Computed values

crystal	symmetry	case	method	remark	result	experiment
TiW3C2N2	P3m1	on the lattice of CrW3C2N2	DFT-r2SCAN	-	N(E) within ~0.2 eV of EF 0.269 states/eV per atom; spin polarization P close to the Fermi level -8.62 %; max. atomic spin moment ms 0.453 Bohr magnetons	-
Al1 Cu1 La1	No. 187	cell parameters taken from LaPdAl	DFT-PBEsol	-	N(E) within ~0.2 eV of EF 1.199 states/eV per atom; average band velocity magnitude at EF 2.684 10⁵ m/s	-
Ni4FeGa5	P4/mmm	on the lattice of Ru4FeGa5	MGGAC	-	N(E) within ~0.2 eV of EF 0.500 states/eV per atom	-
Se5 Te1 Zr3	No. 146	(0001) plane strained biaxially by -4.5%	TM	-	N(E) within ~0.2 eV of EF 0.176 states/eV per atom	-
ordered ZrS1.5Se0.5	No. 42	-	OFR2	-	N(E) within ~0.2 eV of EF 0.432 states/eV per atom	-
Ta2TiMo5	I4/mmm	-	MS-PBEl	-	N(E) within ~0.2 eV of EF 0.676 states/eV per atom	-
Pt2Cu2Ga	R-3m	-	DFT-HSE06	-	N(E) within ~0.2 eV of EF 0.425 states/eV per atom	-
Ba1 Ge1 Pd3	No. 107	-	DFT-r2SCAN	-	N(E) within ~0.2 eV of EF 0.303 states/eV per atom	-
W	No. 223	[111] axis strained uniaxially by -1%	DFT-PBEsol	doubtful: the average over energy may be far from the value at the Fermi level itself, and can even change the other way	N(E) within ~0.2 eV of EF 0.364 states/eV per atom	-
Nd2 Ni1 O4	No. 139	-	DFT-PBEsol	-	N(E) within ~0.2 eV of EF 1.875 states/eV per atom; spin polarization P close to the Fermi level 90.86 %; max. atomic spin moment ms 2.701 Bohr magnetons	Nd2 Ni1 O4 (P42/ncm): ordered moment 3.2 μB (for Nd, at 1.5 K, by neutron diffraction, on a polycrystal)
Hg7 Pt1	No. 225	-	DFT-PBEsol	-	N(E) within ~0.2 eV of EF 0.469 states/eV per atom	-
B3 Mo1	No. 166	-	DFT (LDA)	-	N(E) within ~0.2 eV of EF 0.266 states/eV per atom	-
Mn1 Ta4	No. 87	-	DFT-r2SCAN	-	N(E) within ~0.2 eV of EF 0.790 states/eV per atom; VRH shear modulus G 68.96 GPa; E_VRH 187.0 GPa; C11 298.3 GPa; C12 173.8 GPa; C13 170.3 GPa	-
Mo1 Nb1 Ti6	No. 123	cell parameters taken from NbW6Mo	DFT-PBEsol	-	N(E) within ~0.2 eV of EF 1.935 states/eV per atom	-
Y2CoPdC	P4/mmm	+2% biaxial strain in the (001) plane	DFT-HSE06	-	N(E) within ~0.2 eV of EF 0.335 states/eV per atom	-
B2 VRu	-	[111] axis strained uniaxially by +2.4%	mBEEF	-	N(E) within ~0.2 eV of EF 1.581 states/eV per atom; average band velocity magnitude at EF 3.224 10⁵ m/s; strain-induced change in total energy 5.914 meV/atom; σ_uniaxial (tensile > 0) 5.872 GPa	-
Au1 Mg1 Zr1	No. 189	cell parameters taken from MgZrPd	MS0	-	N(E) within ~0.2 eV of EF 0.632 states/eV per atom	-
ordered Ge0.125Si0.875	No. 166	(0001) in-plane biaxial strain of +2.4%, no out-of-plane cell relaxation	GFN1-xTB (tight binding)	-	N(E) within ~0.2 eV of EF 0.733 states/eV per atom; strain-induced change in total energy 17.49 meV/atom; direction-averaged in-plane stress σip (positive for tension) 4.684 GPa	-
Au3 In1 Ni1	No. 107	under 10 GPa	DFT (LDA)	-	N(E) within ~0.2 eV of EF 0.509 states/eV per atom	-
GdCoPbSi2	Aem2	-	PBEsol+U+SOC	-	N(E) within ~0.2 eV of EF 0.409 states/eV per atom; max. atomic spin moment ms 6.867 Bohr magnetons; highest atom-resolved orbital moment mL in absolute value 0.004 Bohr magnetons	-
Co2PtAl3	Cmmm	-	r2SCAN+rVV10	-	N(E) within ~0.2 eV of EF 0.356 states/eV per atom	-
Fe2 Mn1 Ti3	No. 123	-	TM	doubtful	N(E) within ~0.2 eV of EF 0.529 states/eV per atom; max. atomic spin moment ms 0.571 Bohr magnetons	-
Co2 Fe1 Ge1	No. 123	-	TM	-	N(E) within ~0.2 eV of EF 0.475 states/eV per atom; average band velocity magnitude at EF 3.776 10⁵ m/s; spin polarization P close to the Fermi level -18.13 %; max. atomic spin moment ms 2.778 Bohr magnetons	-
Al1 Co4 Nb3	No. 123	-	MS0	-	N(E) within ~0.2 eV of EF 0.377 states/eV per atom	-